Computed values

| compound | space group | case | theory | remark | result | experiment |
|---|---|---|---|---|---|---|
| LaRuRh₂B | P4/mmm | - | r2SCAN | - | ΔE_f -0.53 eV/atom | - |
| CsCaP | P4/nmm | -0.5% biaxial strain in the (001) plane | r²SCAN+D4 | without LO-TO splitting | highest phonon wavenumber at q = 0 (without LO–TO splitting) 249 1/cm | - |
| K2MnF2Cl4 | I4/mmm | - | WC | - | ΔE_f -1.85 eV/atom | - |
| CaYIr₂Ga | Imm2 | - | r2SCAN | - | maximum first-shell bond length around iridium 3.110 Å | - |
| Ba2Zn2O2SeTe | P3m1 | - | r2SCAN | - | calculated E_gap 1.48 eV | - |
| CdHg₃O₄ | Pm | +1% equibiaxial strain in (010) | BEEF-vdW | - | volume per atom 17.1 Å3/atom | - |
| AgAlTe2 | P-4m2 | - | PBEsol | doubtful | direction-averaged optical dielectric constant 9.627; orientationally averaged refractive index in the long-wavelength limit 3.103 | - |
| YMo₂B₆ | P6/mmm | at the lattice parameters of YNb₂B₆ | OFR2 | - | calculated E_gap 0.00 eV | - |
| Rb3K3OS2 | Fmm2 | - | HSE06 | - | calculated direct gap E_g,dir 2.398 eV; hole effective mass m_h* harmonically averaged over directions 0.958 m_e | - |
| wurtzite ZnO | P63mc | +1.6% biaxial strain in the (10-10) plane | Tersoff (force field) | - | volume per atom 12.0 Å3/atom | unstrained ZnO (P63mc): volume 11.90 Å³/atom (293 K, diffraction) |
| In₄AlAs₅ | R3m | - | OFR2 | - | volume per atom 27.0 Å3/atom | - |
| K2CaGe2S4 | C2/m | - | r2SCAN | - | shear modulus (VRH average) 14.79 GPa; Young's modulus E in the Hill approximation 37.88 GPa; highest Γ-point phonon frequency of the simulation cell 336.0 1/cm; ν_VRH 0.280; aggregate compressional wave velocity V_P 4.082 km/s; transverse acoustic velocity v_T in polycrystalline form 2.256 km/s | - |
| Mg₂PbSiSb₄ | I-4 | +0.8% equibiaxial strain in (001) | r2SCAN | without LO-TO splitting | highest phonon wavenumber at q = 0 (without LO–TO splitting) 326 1/cm | - |
| CaMn₂As₂ | P-3m1 | - | LDA | not the ground state | near-Fermi-level density of states (DOS, window half-width ≈ 0.2 eV) 1.435 states/eV per atom; degree of spin polarisation around E_F -34.47 %; maximum site-projected spin moment 3.615 μB | - |
| CaPtAs2O8 | C2/m | +2% biaxial strain in the (001) plane | r2SCAN | - | lattice parameter a 8.166 Å; b 5.569 Å; c lattice constant 6.985 Å; mass density 5.365 g/cm³; mean nearest-neighbour distance 1.770 Å; maximum first-shell bond length around oxygen 1.740 Å | - |
| ZrNi₂P₂ | I4/mmm | +1% equibiaxial strain in (100) | HSE12s | - | volume per atom 12.8 Å3/atom | - |
| K₂TlTaSe₄ | I-42m | - | LDA | - | effective mass of electrons 0.96 m_e | - |
| Zr2TaSe4Te2 | P3m1 | - | r²SCAN+D3(BJ) | - | mass density 6.637 g/cm³; mean nearest-neighbour distance 2.701 Å; lattice parameter a 3.750 Å; c lattice constant 19.19 Å; mean Zr-site bond distance (CN = 6) 2.728 Å | - |
| SrCaPt3Cu | R3m | - | PBEsol | - | volume per atom 18.3 Å3/atom | - |
| BaCaZnAg | Amm2 | - | r2SCAN | - | ΔE_f -0.22 eV/atom | - |
| HfNbP | P-62m | - | PET-MAD-S 1.6 (machine-learned potential) | without LO-TO splitting | highest phonon wavenumber at q = 0 (without LO–TO splitting) 394 1/cm | - |
| Pb₅STe₄ | R3m | - | LDA | - | ΔE_f -0.17 eV/atom | - |
| LaAgGaIn | F-43m | - | PBEsol | - | bulk modulus B_0 70 GPa | - |
| SnGe₂Si₅ | Pmm2 | -1.2% equibiaxial strain in (100) | HSE06 | - | calculated direct gap E_g,dir 0.745 eV | - |